In the lab, CaF2 (Fm-3m) shows a smallest direct gap of 12.1 eV (far-UV reflectance). GW (G0W0@PBE) gives CaF2 in Fm-3m a theoretical E_g (direct) of 10.71 eV.
When unstrained SrTiO3 (perovskite, Pm-3m) is measured, the smallest direct gap is 3.75 eV (ellipsometry). DFT-PBEsol gives cubic strontium titanate in Pm-3m (-2.4% axial strain in the [110] direction) a theoretical E_g (direct) of 2.018 eV.
WC gives tetragonal perovskite potassium niobate (-1.5% axial strain in the [110] direction) a theoretical E_g (direct) of 2.258 eV.
DFT-PBEsol predicts that Ba2TiSnO6 in P4/mmm (-0.75% biaxial strain in the (110) plane) has a theoretical E_g (direct) of 2.035 eV.
HSE06@PBE predicts that AuNaCs2Cl6 in I4/mmm (under biaxial strain of +1.2% in the (110) plane) has a theoretical E_g (direct) of 2.281 eV.
When BaSrTi2O6 (alloy, Pm-3m) is measured, the smallest direct gap is 3.96 eV (film, optical transmittance). GLLB-SC predicts that BST50 in P4/mmm has a theoretical E_g (direct) of 3.980 eV.
HSE06@PBE gives Au2HfS3 in Cc a theoretical E_g (direct) of 3.062 eV.
HSE06@PBE gives HZO in Pc (biaxially strained by -4.5% in the (001) plane, cell otherwise fixed) a theoretical E_g (direct) of 6.125 eV.
As measured, AlGa3N4 (alloy, P63mc) has a band gap of 3.95 eV (film, 106 nm, 300 K, spectroscopic ellipsometry). HSE06@PBE predicts that AlGa3N4 in Pm has a theoretical E_g (direct) of 3.727 eV.
HSEsol predicts that CdHgSeTe in P3m1 has a theoretical E_g (direct) of 0.198 eV.
DFT-PBE predicts that Ga5ScN6 in Cm has a theoretical E_g (direct) of 1.982 eV.
HSE06@PBE predicts that orthorhombic silicon diselenide in Ibam has a theoretical E_g (direct) of 2.861 eV.
In experiments on unstrained ZnS (sphalerite, F-43m), the band gap is 3.6 eV (at Γ). DFT-r2SCAN gives zinc-blende ZnS in F-43m (-0.8% uniaxial strain along [110]) a theoretical E_g (direct) of 2.728 eV.
DFT-r2SCAN predicts that MoCrO6 in Amm2 (+3.6% biaxial strain in the (001) plane, other dimensions held) has a theoretical E_g (direct) of 2.176 eV.
In the lab, unstrained HfSe2 (1T, P-3m1) shows a smallest direct gap of 2.02 eV (reflectivity). GW (G0W0@PBE) gives CdI2-type hafnium diselenide (under biaxial strain of +0.8% in the (0001) plane) a theoretical E_g (direct) of 2.180 eV.
DFT-HSE06 gives NbCu3Se3S in R3m a theoretical E_g (direct) of 2.792 eV.